Computed values

Compound, Symmetry, Case, measured, Theory, Remark, top zone-centre optical mode [cm^-1]
WSSe, -, "sheet, +0.8% biaxial strain in its plane", -, Stillinger-Weber (force field), without LO-TO splitting, 483
B2 FeRh, Pm-3m, -, -, r2SCAN meta-GGA, without LO-TO splitting, 204
omega-tantalum metal, -, -, -, EAM (force field), without LO-TO splitting, 144
cubic SrSnO3, Pm-3m, -, -, DFT (PBEsol), without LO-TO splitting, 691
CdMgS4Zn2, P3m1, -, -, DFT (PBE), without LO-TO splitting, 367
silicon dicarbide, P-3m1, "biaxial ε∥ = -0.5%, (0001) plane", -, DFT (PBEsol), doubtful; without LO-TO splitting, 1175
L12 MnPt3, Pm-3m, at 1.5 GPa, -, r2SCAN meta-GGA, without LO-TO splitting, 209
wurtzite GeSi, -, -, "Si0.5Ge0.5 (diamond-type random alloy, Fd-3m): highest zone-centre phonon = 490 cm⁻¹ (film, 300 K, Raman scattering)", PET-OMAD-S (machine-learned potential), without LO-TO splitting, 400
AgCa2InO4, P4/mmm, -, -, DFT (PBE), without LO-TO splitting, 783
S4TaW, -, 2D sheet, -, MACE-MPA-0 (machine-learned potential), without LO-TO splitting, 384
AgCuAl2, R3m, -, -, PET-OMat-S (machine-learned potential), without LO-TO splitting, 324
anatase-type zirconium oxide, -, -, "ZrO2 (monoclinic, P21/c): highest zone-centre phonon = 757 cm⁻¹ (highest Raman-active mode, Raman spectroscopy)", SevenNet-0 (machine-learned potential), without LO-TO splitting, 583
CdMgO4Zn2, P3m1, -, -, MACE-MPA-0 (machine-learned potential), without LO-TO splitting, 550
NiCuAl, F-43m, -, -, EAM (force field), without LO-TO splitting, 260
Li4NBr, P-43m, -, -, DFT (PBEsol), without LO-TO splitting, 733
Au2Cl3P3Ta2, Amm2, -, -, MACE-MPA-0 (machine-learned potential), without LO-TO splitting, 338